Simulation summary

rVV10 run on elemental sodium (Im3̄m), +1% (110) biaxial strain, out-of-plane dimension fixed finished: density of states within about 0.2 eV of the Fermi level = 0.447 states/eV per atom, mean Fermi velocity = 10.87 10⁵ m/s, Drude plasma energy (mean over directions) = 6.113 eV, resistivity times mean free path, ρλ (mean over directions) = 13.77 10⁻¹⁶ Ω m²; vs lab value: unstrained Na (Im-3m): plasma energy = 5.7 eV (Drude fit to optical data)
PBE+D4 run on zinc-blende AlP (F-43m) finished: volume = 20 Å³/atom